Crystal & Symmetry & System & Functional & Compression modulus [GPa] & experiment \\
\hline
hcp copper & - & - & PBE & 138 & Cu (Fm-3m): bulk modulus = 137.8 GPa \\
cubic Ti4LiKO8 & F-43m, no. 216 & - & MACE-MPA-0 (machine-learned potential) & 129 & - \\
cubic gallium(III) antimonide & - & - & r2SCAN & 52 & bulk modulus = 57 GPa (zincblende) \\
orthorhombic WHf3Si8 & Amm2, no. 38 & - & PET-OMat-S (machine-learned potential) & 132 & - \\
orthorhombic SnSiO4 & Cmmm, no. 65 & - & rigid-ion Morse (force field) & 259 & - \\
CdHgSTe & R3m & - & MACE-MPA-0 (machine-learned potential) & 38 & - \\
HgZn2STe2 & P3m1 & - & PBE & 43 & - \\
wolframite-type scandium orthoniobate & P2/c, no. 13 & - & r2SCAN & 181 & - \\
NiSe & Fm-3m & at 3 GPa & PBE & 128 & - \\
bcc molybdenum & - & - & PBEsol & 279 & bulk modulus = 261.2 GPa \\
ZrMoN2 & P-3m1 & - & PBEsol & 304 & - \\
trigonal PbSiGe2 & P3m1, no. 156 & - & MACE-MPA-0 (machine-learned potential) & 53 & - \\
tetragonal La2Na2Si3O10 & I4/mmm, no. 139 & - & PBEsol & 156 & - \\
CuGaO2 & P3m1 & - & MACE-MPA-0 (machine-learned potential) & 39 & CuGaO2 (delafossite, R-3m): bulk modulus = 202 GPa (powder) \\
Sn3N4 & I-43d & - & PBE & 82 & Sn3N4 (γ, spinel, Fd-3m): bulk modulus = 149 GPa (equation of state) \\
monoclinic InLu3N4 & C2/c, no. 15 & - & PET-MAD-S 1.6 (machine-learned potential) & 166 & - \\
cubic GaLi3 & Fm-3m, no. 225 & - & PBEsol & 29 & - \\
trigonal Ta5NbHf4Si6 & P3, no. 143 & - & PET-OMAD-S (machine-learned potential) & 170 & - \\
rhombohedral Al3GaO6 & R-3, no. 148 & - & PBE & 181 & - \\
tetragonal TaBa2ScO6 & P4/mmm, no. 123 & - & SevenNet-0 (machine-learned potential) & 141 & - \\
CuBiO2 & P4mm & - & MACE-MPA-0 (machine-learned potential) & 49 & - \\
zinc-blende SiGe & - & - & MACE-MPA-0 (machine-learned potential) & 75 & - \\
Rh & Fm-3m & - & PBE+rVV10L & 270 & bulk modulus = 269 GPa \\
orthorhombic NiFeB & Amm2, no. 38 & - & MACE-MPA-0 (machine-learned potential) & 225 & - \\